Calculated properties

r²SCAN gives Sn3Co2Ge (space group Pn-3m) an average volume per atom of 18 Å3/atom. PET-OMAD-S (machine-learned potential) predicts that pyroxene-type GaBiO3 (-2.4% strain applied along the [001] axis) has an average volume per atom of 14 Å3/atom. r²SCAN predicts that WTa2CN2 (space group Pm) has an average volume per atom of 11 Å3/atom. r2SCAN+SOC predicts that GaZn2La3 (space group P4/mmm) has an average volume per atom of 27 Å3/atom. r²SCAN predicts that half-Heusler TiNiGe (space group F-43m) has an average volume per atom of 15 Å3/atom. PET-MAD-S 1.6 (machine-learned potential) predicts that ScTeSe (space group Cm) has an average volume per atom of 24 Å3/atom. SOGGA11 gives AlSc3N4 (space group Pm-3m) (under 10 GPa) an average volume per atom of 10 Å3/atom. PET-OMAD-S (machine-learned potential) gives Ga2AlMo3Sb3 (space group Fmm2) (-0.8% (100) biaxial strain) an average volume per atom of 17 Å3/atom. GGA-PBEsol gives Zn2Ag2La (space group Fmmm) an average volume per atom of 20 Å3/atom. EAM (force field) predicts that AuTa (space group Cmcm) has an average volume per atom of 18 Å3/atom. mBEEF predicts that Zn3Pt2Sr (space group P6/mmm) has an average volume per atom of 18 Å3/atom. HSE06+D3(BJ) predicts that Zr2Se3Te (space group P3m1) has an average volume per atom of 25 Å3/atom. MS1 gives K2Al2Po3Te (space group Fmm2) an average volume per atom of 35 Å3/atom. HSE gives HfW (space group Fd-3m) an average volume per atom of 18 Å3/atom. GGA-PBEsol predicts that Ge3SiO8 (space group C2/m) has an average volume per atom of 9 Å3/atom. r²SCAN gives PbBeN2 (space group I-42d) an average volume per atom of 12 Å3/atom. vdW-DF2 predicts that Pd2Ti (space group I4/mmm) (+1% strain applied along the [100] axis) has an average volume per atom of 17 Å3/atom. PET-OMat-S (machine-learned potential) predicts that Mg2SeTe (space group R3m) (-3.6% (0001) biaxial strain) has an average volume per atom of 29 Å3/atom. revPBE0 gives AlInCuLiTe4 (space group I-4) an average volume per atom of 31 Å3/atom. PET-OMAD-S (machine-learned potential) gives Al2NP (space group P3m1) (-1% (0001) biaxial strain) an average volume per atom of 15 Å3/atom. DFT-LDA predicts that InNa2SbBr6 (space group R3) has an average volume per atom of 30 Å3/atom. HSE gives ZnAuSc2Si2 (space group P-6m2) (remark: doubtful: it relaxed to a cell whose proportions differ from the given one's by over 8%) an average volume per atom of 18 Å3/atom. PET-OMat-S (machine-learned potential) predicts that In5NAs4 (space group Imm2) has an average volume per atom of 26 Å3/atom. SG4 predicts that Hg3MgTe4 (space group P-43m) has an average volume per atom of 34 Å3/atom. N12 gives Ga4NP2As (space group Cm) an average volume per atom of 18 Å3/atom. r²SCAN gives Al3B2P5 (space group Imm2) an average volume per atom of 17 Å3/atom. HSE predicts that Al3GaP3Sb (space group Amm2) has an average volume per atom of 22 Å3/atom. r²SCAN gives Ba3SeO6 (space group R-3) an average volume per atom of 16 Å3/atom. r2SCAN+D3(BJ)+SOC predicts that Zn2Hg2SSe3 (space group R3m) has an average volume per atom of 25 Å3/atom. GGA-PBEsol predicts that In4GeBi2S (space group I-42m) has an average volume per atom of 32 Å3/atom. In experiments on unstrained AlN (P63mc), the volume is 10.43 Å³/atom (diffraction). MEAM (force field) gives aluminum nitride (+1% strain applied along the [0001] axis) an average volume per atom of 10 Å3/atom. GGA-PBEsol gives Lu2PbO4 (space group Cmcm) an average volume per atom of 14 Å3/atom.